First-principles data

tetragonal Cd4SSe2Te in P4mm, tetragonal was studied in DFT (PBEsol), where its formation energy from the elements equals -0.41 eV/atom.

When unstrained CaO (Fm-3m) is measured, the highest zone-centre phonon is 295 cm⁻¹ (infrared dielectric response). calcia (+2% biaxial strain in the (110) plane, other dimensions held) was studied in PBEsol0 (remark: without LO-TO splitting), where its highest optical phonon frequency at Γ equals 273 1/cm.

Within hybrid DFT (HSE06), rhombohedral Ag3LiNa2C6 in R32, rhombohedral is found to have a cell volume per atom of 20.5 A^3/atom.

cubic CdCaRb2F6 in Fm-3m, cubic was studied in AK13, where its average electron effective mass equals 1.03 m_e.

Within DFT (r2SCAN), tetragonal Ag2MgGeS4 in P-42m, tetragonal is found to have a formation energy from the elements of -0.63 eV/atom.

Within MACE-MPA-0 (machine-learned potential), orthorhombic MoRuV6 in Amm2, orthorhombic is found to have a G_Hill of 71.79 GPa, an E_Hill of 195.3 GPa, a Poisson's ratio (Voigt–Reuss–Hill average) of 0.361, a longitudinal wave speed c_L in a polycrystal of 6.604 km/s, a transverse wave speed c_T in a polycrystalline solid of 3.083 km/s and a Θ_D (elastic) of 430.7 K.

Within DFT (r2SCAN), orthorhombic Zn2SeTe in Pmn21, orthorhombic is found to have a minimum optical phonon frequency ω_min at the Γ point (imaginary modes negative) of 52.95 1/cm, an isotropic average of the lattice thermal conductivity tensor at 300 K of 10.58 W/mK and a lattice thermal conductivity (κ_xx + κ_yy + κ_zz)/3 at 300 K with one isotope per element of 11.02 W/mK.

tetragonal Ni2ReTi3 in P4/mmm, tetragonal (+3% uniaxial strain along [100]) was studied in hybrid DFT (HSE06), where its calculated energy band gap equals 0.00 eV.

Within DD-r²SCANH, Pb3CdS2Se2 in R3m (+3.6% shear strain between [11-20] and [1-100]) is found to have a calculated direct gap E_g,dir of 1.206 eV.

Within PET-MAD-S 1.6 (machine-learned potential), tetragonal SnInAu2Ba in I-4m2, tetragonal is found to have a second-order elastic constant C44 of 27.44 GPa, a Poisson's ratio (Voigt–Reuss–Hill average) of 0.348, a longitudinal wave speed c_L in a polycrystal of 3.026 km/s, a transverse wave speed c_T in a polycrystalline solid of 1.462 km/s and a Θ_D (elastic) of 164.5 K.

monoclinic Cu2Lu2Sr2SeS5 in Cm, monoclinic was studied in hybrid DFT (HSE06), where its formation energy from the elements equals -1.85 eV/atom.

Within HISS+SOC, orthorhombic AgMgCsS2 in Cmme, orthorhombic (remark: doubtful) is found to have a directionally averaged hole effective mass (harmonic mean) of 0.791 m_e.